Relaxed structures from a DFT study of interstitial P in MgF2 (P42/mnm)

They can include metastable forms and reference structures, such as a clean host or a free molecule. Learned potentials proposed many of the starting structures, and made any amorphous part.

A periodic cell (F128Mg64P, charge -2, atomic moments summing to 0.5 μB), relaxed in r2SCAN:
193
Lattice="-9.2388 -9.2388 0 9.2388 -9.2388 0 0 -9.2388 12.1788" pbc="T T T"
F -1.505 -15.193 0
F 3.258 -15.196 0.005
Mg 0.161 -14.098 0.003
F 6.009 -12.465 0.007
F -1.385 -10.612 0
F 3.193 -10.645 0.003
Mg 4.599 -9.255 0
Mg 9.14 -9.347 0.031
P -6.928 -9.238 0.001
Mg 0.019 -9.224 0
F 6.003 -7.865 -0.001
F -3.092 -7.835 0.01
F 3.201 -5.983 0.004
Mg -4.601 -4.613 0
Mg -0.018 -4.627 0
F 0.854 -16.086 0.061
Mg -6.925 -11.494 1.441
F -0.982 -17.585 1.542
Mg -2.354 -16.126 1.506
Mg 2.29 -16.123 1.491
F -3.759 -14.745 1.512
F -0.875 -12.958 1.516
F 3.725 -12.931 1.537
Mg -2.283 -11.573 1.504
Mg 2.283 -11.58 1.531
F 0.912 -10.15 1.52
F 5.49 -10.167 1.531
F -3.668 -10.12 1.517
F -0.866 -8.308 1.534
F 3.707 -8.326 1.523
Mg -2.281 -6.918 1.547
Mg 2.331 -6.903 1.528
F 0.889 -5.552 1.533
F -3.676 -5.515 1.537
F -0.949 -3.732 1.535
Mg 6.919 -11.548 1.553
F -5.698 -13.107 1.735
F -5.248 -7.992 1.732
F 1.104 -14.523 1.761
F -8.731 -10.515 1.752
F 1.381 -17.094 3.027
F -1.408 -15.232 3.04
Mg 4.611 -13.872 3.044
F -3.217 -12.467 3.043
F -6.02 -10.6 3.032
F 3.216 -10.625 3.045
Mg -4.584 -9.214 3.043
Mg 0.012 -9.244 3.049
Mg 4.613 -9.235 3.048
F 1.408 -7.85 3.049
Mg 0.016 -4.598 3.042
Mg -0.062 -18.493 3.06
F -3.239 -17.062 3.054
F 3.204 -15.208 3.112
Mg -4.618 -13.901 3.077
Mg -0.022 -13.784 3.089
F -7.819 -12.503 3.093
F 6.005 -12.482 3.066
F 1.36 -12.355 3.121
F -1.389 -10.643 3.051
F 7.667 -10.571 3.133
F -3.092 -7.88 3.102
F 3.241 -6.094 3.108
F -1.381 -5.999 3.068
Mg 2.29 -16.17 4.539
Mg -6.921 -11.546 4.527
F 0.886 -19.399 4.58
F -0.912 -17.548 4.585
F 3.723 -17.549 4.579
Mg -2.299 -16.157 4.553
F -3.701 -14.777 4.598
F 0.886 -14.759 4.599
F 5.538 -14.779 4.571
F -5.514 -12.951 4.601
F -0.928 -12.923 4.611
F 3.726 -12.925 4.574
F 8.32 -12.937 4.572
Mg 6.886 -11.564 4.597
Mg -2.33 -11.543 4.558
Mg 2.332 -11.517 4.59
F -3.715 -10.152 4.571
F 5.478 -10.168 4.594
F 0.924 -10.127 4.59
F -0.872 -8.318 4.588
F 3.699 -8.343 4.585
Mg 2.294 -6.951 4.593
Mg -2.276 -6.921 4.585
F 0.899 -5.548 4.573
F -1.424 -19.873 6.105
Mg -4.619 -18.464 6.098
Mg -0.002 -18.491 6.08
Mg 4.615 -18.468 6.075
F -3.197 -17.082 6.075
F 1.398 -17.092 6.061
F -6.027 -15.265 6.102
F 3.201 -15.264 6.08
F 7.849 -15.252 6.099
F -1.396 -15.235 6.072
Mg -4.631 -13.868 6.105
Mg 4.606 -13.878 6.072
Mg -9.228 -13.848 6.074
Mg 0.013 -13.839 6.106
F -7.831 -12.451 6.077
F -3.23 -12.465 6.079
F 1.418 -12.453 6.099
F 6.013 -12.482 6.107
F -6.024 -10.627 6.06
F -1.424 -10.627 6.081
F 3.221 -10.625 6.117
Mg 0.003 -9.248 6.103
F -3.196 -7.851 6.097
F 1.403 -7.851 6.118
F -0.92 -22.179 7.58
Mg -2.322 -20.798 7.626
Mg 2.325 -20.765 7.586
F -3.708 -19.407 7.593
F 0.919 -19.374 7.594
F -5.506 -17.557 7.598
F 3.694 -17.59 7.588
F -0.86 -17.549 7.585
Mg -2.267 -16.152 7.582
Mg 2.287 -16.2 7.588
Mg 6.949 -16.173 7.62
F -8.345 -14.766 7.578
F -3.701 -14.779 7.607
F 0.893 -14.793 7.604
F 5.548 -14.792 7.568
F 3.734 -12.957 7.58
F -5.52 -12.93 7.606
F -0.919 -12.939 7.608
Mg -2.344 -11.558 7.593
Mg 2.329 -11.547 7.639
F -3.75 -10.161 7.589
F 0.897 -10.167 7.598
F -0.904 -8.325 7.607
Mg -6.937 -16.171 7.651
F -3.049 -17.145 9.046
Mg -0.002 -23.053 9.101
F -3.213 -21.722 9.139
F 1.376 -21.622 9.069
F -1.382 -19.893 9.124
F 3.209 -19.867 9.129
Mg -4.558 -18.463 9.118
Mg 0.006 -18.482 9.13
Mg 4.606 -18.474 9.129
F -7.838 -17.118 9.146
F 1.402 -17.091 9.134
F 6.007 -17.073 9.126
F 3.259 -15.361 9.057
F -6.037 -15.217 9.085
F -1.386 -15.236 9.113
F 7.836 -15.248 9.135
Mg -4.636 -13.881 9.137
Mg 4.64 -13.932 9.089
Mg 0.008 -13.846 9.134
F -3.239 -12.481 9.11
F 1.416 -12.51 9.066
F -1.529 -10.598 9.076
Mg -0.035 -9.265 9.135
F 3.239 -10.623 9.151
F 1.08 -23.846 10.442
F -5.126 -17.204 10.427
F 3.515 -13.194 10.418
F 0.63 -10.486 10.445
F 3.73 -22.166 10.646
Mg 2.288 -20.814 10.65
F -3.638 -19.37 10.635
F 5.484 -19.41 10.644
F -0.872 -17.551 10.648
Mg -2.3 -16.17 10.626
Mg 2.336 -16.137 10.647
F 0.894 -14.787 10.641
F -3.671 -14.747 10.644
F -0.943 -12.964 10.642
Mg -2.339 -11.562 10.632
F -0.861 -22.209 10.666
Mg -2.266 -20.828 10.673
F 0.91 -19.391 10.656
F 3.706 -17.567 10.657
F 8.287 -17.597 10.659
Mg -6.933 -16.222 10.737
Mg 6.901 -16.143 10.673
F 5.495 -14.757 10.662
Mg 2.33 -11.594 10.687
F -5.471 -20.868 12.116
Mg -4.524 -18.372 12.146
Mg -4.78 -22.857 12.175
F -3.115 -21.762 12.178
F 1.418 -21.734 12.174
F 7.712 -19.884 12.168
F 1.424 -17.071 12.176
F -1.39 -15.254 12.172
F 1.363 -12.523 12.173
